First-principles data

- HfTiN (space group Pmn21), (100) surface, 7.9 Å film: DFT (LDA) density of states within about 0.2 eV of the Fermi level 0.855 states/eV per atom
- ordered W0.75Mo0.25 (space group No. 65): r²SCAN+SOC density of states within about 0.2 eV of the Fermi level 0.412 states/eV per atom
- rutile TiO2 (space group No. 136), (001) surface, thickness t = 7.4 Å: DFT-HSE06 calculated smallest direct gap 3.209 eV [experimental value: bulk TiO2 (rutile, P42/mnm): smallest direct gap = 3.2 eV]
- bcc Fe: DFT-PBE net magnetic moment 2.08 μB per atom [experimental value: saturation moment per atom = 2.22 μB (from saturation magnetisation)]
- CoCu (space group No. 166), (11-20) surface, thickness t = 8.6 Å: DFT-PBE net magnetic moment 0.81 μB per atom
- AlSe (space group P-6m2), S substituting for Se (site 2 of 2), 1 in 16: r²SCAN+D3(BJ) lattice constant a 3.730 Å, lattice constant c 16.38 Å, mean distance from the doped site to its 3 nearest neighbours 2.332 Å, change in volume per atom -0.844 %
- L12 PtNi3 (space group Pm-3m), (111) surface, 8.4 Å film: DFT (LDA) (remark: doubtful: it includes the strain energy of another functional's geometry) surface energy 2.65 J/m²
- CdTiBr5Cl, ultrathin sheet: HSE03 ionization potential 7.68 eV
- Sn3Si5C4Ge4 (space group P3m1), neutral C vacancy (site 1 of 4), 48-atom cell: optB88-vdW density of states within about 0.4 eV of the Fermi level 0.231 states/eV per atom
- Ta2Mo2O11 (space group R-3m): PBE+D3(BJ) volume 15.7 Å³ per atom
- VHfS4 (space group No. 10), ultrathin sheet, 1L: DFT (LDA) net magnetic moment 0.06 μB per atom
- SnGe2Si9 (space group No. 8): DFT-PBEsol volume 21.5 Å³ per atom
- lanarkite (Pb2SO5): DFT-PBE mean distance from Pb to its 3 nearest neighbours 2.416 Å
- orthorhombic PtSi (space group Pnma), (001) surface, 5.9 Å film: PET-OMAD-S (machine-learned potential) surface energy 1.62 J/m²
- NbN (space group No. 109), (110) surface, thickness t = 5.1 Å: DFT-PBE surface energy 2.72 J/m²
- ScAu3 (space group No. 194), (0001) surface, thickness t = 12.0 Å: DFT (LDA) (remark: doubtful: it includes the strain energy of another functional's geometry) surface energy 1.44 J/m²
- InN (space group F-43m), (110) surface, 8.8 Å film: DFT-PBEsol electron affinity 4.82 eV [experimental value: InN (P63mc): electron affinity = 5.8 eV (approximate value)]
- HfTi5C3N3 (space group No. 6), neutral antisite nitrogen on the carbon sublattice (N_C) (site 2 of 3), relative to the pure elements, supercell of 24 atoms: DFT-PBEsol (remark: doubtful: it includes the strain energy of another functional's geometry) formation energy -2.52 eV
- α-SnO (space group P4/nmm), under -0.75% of biaxial strain in the (001) plane: DFT-r2SCAN density of states within about 0.4 eV of the Fermi level 0.035 states/eV per atom
- beta-FeB, (001) surface, thickness t = 4.0 Å: DFT-PBE net magnetic moment 1.01 μB per atom
- ordered Mg0.25Zn0.75O (space group No. 8): HSE06@PBE calculated band gap 3.13 eV [experimental value: Mg0.25Zn0.75O (alloy, wurtzite, P63mc): band gap = 3.8 eV (film, 300 K, optical absorption)]
- rhombohedral Al4C3 (space group R-3m), (11-20) surface, 5.0 Å film: PBE+D3(BJ) (remark: doubtful: it includes the strain energy of another functional's geometry) surface energy 2.41 J/m²
- Hf4TeS7, sheet: DFT-r2SCAN mean distance to the nearest neighbour 2.562 Å, height between the outermost atoms 3.336 Å, lattice constant a 7.356 Å, mean distance from S to its 3 nearest neighbours 2.541 Å, mean distance from Te to its 3 nearest neighbours 2.890 Å
- zinc-blende GaP (space group F-43m): DFT-PBEsol volume 20.1 Å³ per atom [experimental value: volume = 20.24 Å³/atom (diffraction)]
- InGaAs2 (space group P3m1): DFT-HSE06 calculated band gap 0.46 eV [experimental value: Ga0.5In0.5As (alloy, F-43m): band gap = 0.75 eV]
- CdSe2O5 (space group No. 15), (001) surface, thickness t = 13.1 Å: WC electron affinity 3.56 eV
- ilmenite CdSnO3 (space group R-3), (0001) surface, 10.0 Å film: DFT-PBE ionization potential 6.40 eV
- ordered ZnSe0.2Te0.8 (space group No. 160): DFT-PBEsol elastic Debye temperature 231.1 K
- TiHfZrNbO8 (space group Pmmm): revPBE (remark: doubtful: it includes the strain energy of another functional's geometry) formation energy -2.91 eV per atom
- BiSbSe2Te (space group No. 160), ultrathin sheet, 2 ML: PBE+D3(BJ) cleavage energy 0.43 J/m²
- ordered Ta0.25Nb0.75C (space group No. 221), neutral tantalum vacancy (V_Ta), relative to the pure elements, supercell of 32 atoms: WC (remark: doubtful: it includes the strain energy of another functional's geometry) formation energy 5.21 eV
- CrPS4 (space group No. 12), ultrathin sheet, 2 ML: DFT (LDA) largest spin moment on one atom 2.895 μB